Simulation summary

Calculations on TiMoN$_2$ (Pmmn, orthorhombic) with DFT-PBEsol yield a heat of formation of -1.22 eV/atom.

Calculations on Ba$_2$Fe$_2$SiO$_7$ (Cmm2, orthorhombic) (element: O) with r2SCAN, with a core hole yield a mean O 1s core-level binding energy from core-hole calculations of 528.98 eV and a maximum O 1s BE difference between sites of 3.13 eV.

With Meep, on r2SCAN+U with the gap of HSE06, we obtain for infinite-layer CaCuO$_2$ an ER of the wire-grid polarizer (WGP) at 365 nm of 11.6 dB and a 365 nm transmittance as a wire-grid polarizer of 79 %.

Calculations on wurtzite BeTe (P63mc) with DFT-r2SCAN yield an optical permittivity ε$_{opt}$ of 6.83, a lowest zone-center optical phonon frequency of 70 cm-1 and a highest phonon frequency at Γ with the non-analytical term correction of 501 cm-1. As measured, BeTe (zinc blende, F-43m) has an electronic permittivity of 7 (298 K, infrared reflection).

Calculations on LaNbO$_4$ (lanthanum niobate) (I4$_1$/a, tetragonal) with DFT-HSE06 yield a calculated direct band gap of 5.85 eV and a calculated electronic band gap E$_g$ with SOC included of 5.77 eV. Experimentally, LaNbO4 (C2/c) has an optical gap of 4.35 eV (from a fit that allows for excitons, at an unstated temperature, by diffuse reflectance, on a powder). Experimentally, LaNbO4 (monoclinic fergusonite, C2/c) has a band gap of 4.35 eV (powder, UV-vis diffuse reflectance).

Calculations on ScWO$_4$ (C2/m, monoclinic) (temperature: 300) with Boltzmann equation in r2SCAN yield an orientation-averaged phonon thermal conductivity at room temperature from r²SCAN Boltzmann transport calculations of 14.16 W m⁻¹ K⁻¹, a lattice thermal conductivity along the least conductive direction at room temperature (r2SCAN) of 7.85 W m⁻¹ K⁻¹, a κ$_L$,max/κ$_L$,min (r2SCAN, 300 K) of 2.8, a mean fractional phonon linewidth ⟨Γ/ω⟩ at room temperature from r²SCAN of 1.6 % and a relative coherence contribution to the lattice thermal conductivity at room temperature (BTE, r2SCAN) of 3.83 %.

With DFT-r2SCAN, we obtain for half-Heusler NbIrSn a theoretical density of 11.24 g/cm^3, an energy relative to competing phases of -241 meV atom⁻¹ and a cohesive energy of 6.26 eV/atom.

With DFT-r2SCAN, we obtain for the (3 0 $\bar{1}$) FeCr$_2$Te$_4$ surface (C2/m, monoclinic) a vacuum work function of 4.95 eV.

With DFT-r2SCAN, we obtain for the (1 0 3) LaCu$_4$P$_3$ surface (P4/nmm, tetragonal) a surface energy of 0.90 J m-2.

Calculations on ZnBe2Se3 (P3m1) (temperature: 300, grain: 20) with Boltzmann equation in PET-MAD, on a structure that the potential relaxed and DFT didn't yield an average lattice thermal conductivity at room temperature for a grain size of 20 nm (BTE, machine-learning potential) of 4.86 W m⁻¹ K⁻¹.

With r2SCANh, we obtain for Ti10SiO22 (C2) an optical permittivity ε$_{opt}$ of 5.22, a lowest zone-center optical phonon frequency of 67 cm-1 and a highest phonon frequency at Γ with the non-analytical term correction of 1040 cm-1.

With DFT-r2SCAN, we obtain for Fe$_2$NiH (P$\bar{3}$m1, trigonal) an atomic volume of 9.1 Å3/atom.

Calculations on MgHfZrN$_3$ (Imm2, orthorhombic) with DFT-r2SCAN yield a shear modulus of elasticity of 169 GPa and a modulus of elasticity of 408 GPa.

Calculations on BaInTeI (R3m) with r2SCAN+rVV10 yield a calculated band gap of 1.94 eV.

Calculations on Sr$_3$La$_4$O$_9$ (Cc, monoclinic) with DFT-r2SCAN yield a r2SCAN-BTE κ$_l$ ∥ a at room temperature of 2.44 W m⁻¹ K⁻¹, a lattice thermal conductivity along the b axis at room temperature (BTE, r2SCAN) of 2.43 W m⁻¹ K⁻¹, a lattice thermal conductivity κ$_L$ in the c direction at room temperature from the phonon BTE with the r2SCAN functional of 2.39 W m⁻¹ K⁻¹, a phonon mean-free-path at a normalised accumulated thermal conductivity of 0.5 at room temperature (Peierls–Boltzmann equation, r²SCAN) of 23.6 nm, a mean κ$_{lat}$ at room temperature with no phonon–isotope scattering (r2SCAN phonon BTE) of 2.41 W m⁻¹ K⁻¹ and a 4ph scattering rate Γ$_{4ph}$ normalised by the total rate for heat-carrying modes at room temperature (BTE with r2SCAN force constants) of 7.5 %.

Calculations on Os2IrAl4 (I4/mmm) with DFT-r2SCAN yield a theoretical density of 11.89 g/cm^3, an energy relative to competing phases of 9 meV atom⁻¹, a cohesive energy of 6.10 eV/atom and a density of states at the Fermi energy of 0.22 per eV per atom.